DFT results

| Formula | Space group | Case | Theory | Remark | Atomic volume [Å³/atom] | lab value |
|---|---|---|---|---|---|---|
| Ga₃RhLa | I4mm | - | DFT-HSE06 | - | 20 | - |
| trigonal BaSi2 | P-3m1 | - | TM | - | 24 | volume = 25.20 Å³/atom (diffraction) |
| CaCu₂GeTe₄ | I4̄2m | - | DFT-HSE06 | - | 31 | - |
| NaRbSe | P4/nmm | - | DFT-r2SCAN | - | 31 | - |
| Cu2Ga2SO3 | Cm | - | DFT-PBEsol | - | 12 | - |
| Mo₃W | Cmmm | - | PET-MAD-S 1.6 (machine-learned potential) | - | 16 | - |
| FeIrTiGe | I4̄m2 | - | PET-OMat-S (machine-learned potential) | - | 14 | - |
| TiMgN₂ | Pnma | - | DFT-r2SCAN | - | 11 | - |
| scheelite-type VYO₄ | - | uniaxial [001] strain of +1% | DFT (LDA) | - | 11 | unstrained VYO4 (I41/amd): volume = 13.28 Å³/atom (diffraction) |
| Hg₃Mg₃S₄Se₂ | P4mm | - | PET-OMat-S (machine-learned potential) | - | 21 | - |
| VHf₂S₃Te₃ | P3m1 | - | rVV10 | - | 25 | - |
| Bi₃Sb₂Te | P3̄m1 | - | DFT-HSE06 | - | 32 | - |
| Ti2GeSi2 | Immm | - | DFT-r2SCAN | - | 15 | - |
| Au₂MgGeS₄ | I4̄ | - | DFT-r2SCAN | - | 22 | - |
| W₂TiCN₂ | Cm | - | DFT-HSE06 | - | 10 | - |
| V₄Se₃S₅ | Cm | - | HSE06+D3(BJ) | doubtful | 18 | - |
| BeCsBrCl₂ | Cc | - | DFT-PBEsol | - | 31 | - |
| Ni₄RhTa | F4̄3m | +0.75% biaxial strain parallel to (001) | BLYP | - | 13 | - |
| Ga₂BaO₄ | Ama2 | - | PBEsol+D3 | - | 16 | - |
| Pt₂ZrHfSe₄Te₄ | Cm | - | rVV10 | - | 27 | - |
| NiK₄P₂S₈ | P1̄ | - | DFT (LDA) | - | 23 | - |
| Ti₅Sc | P6̄2m | - | DFT-r2SCAN | - | 18 | - |
| Sr₂N₂Cl | C2/c | - | r²SCAN+D3(BJ)-ATM | - | 20 | - |
| Cu₂SiS₃ | Imm2 | - | DFT (LDA) | - | 17 | - |
| ST12 Si | - | - | DFT (LDA) | - | 18 | Si (Fd-3m): volume = 20.02 Å³/atom (298 K, diffraction) |
| WPbCa₂O₆ | C2/m | - | DFT (LDA) | - | 14 | - |
| NiIrMo₂ | Pmmm | - | r²SCAN+rVV10 | - | 14 | - |
| Fe7Ga | I4/mmm | +3% biaxial strain in the (110) plane | DFT-PBEsol | - | 12 | - |
| K₂GeAs₂ | Ibam | - | DFT-PBEsol | - | 30 | volume = 30.58 Å³/atom (diffraction) |
| Sn₂GePb₅ | Pm | +3% biaxial strain parallel to (001) | HSE03 | - | 40 | - |
| CsRbC2N2 | Pmm2 | - | N12 | - | 29 | - |
| Au₂MgBa | R3̄m | - | DFT-r2SCAN | - | 27 | - |